[DFT (PBE)] Cu2InAlO4 [P-3m1], +1.6% biaxial strain in the (0001) plane, other dimensions held: average electron effective mass = 0.54 m_0
[GFN1-xTB (tight binding)] W3MoS8 [P-6m2], at 4 GPa: theoretical bandgap = 1.08 eV [experimental value: Mo0.25W0.75S2 (alloy, P63/mmc): band gap = 2.27 eV (1 layer, 300 K, scanning tunnelling spectroscopy)]
[DFT (PBEsol)] MgO2Zn [R-3m, No. 166], -2% uniaxial strain along [0001] (remark: without LO-TO splitting): highest phonon wavenumber at q = 0 (without LO–TO splitting) = 541 cm-1
[SevenNet-l3i5 (machine-learned potential)] Mn3Fe9Co4 [Pmmm], -0.75% uniaxial strain along [001]: E_strain = 0.085 meV per atom, σ (uniaxial, tension positive) = -0.330 GPa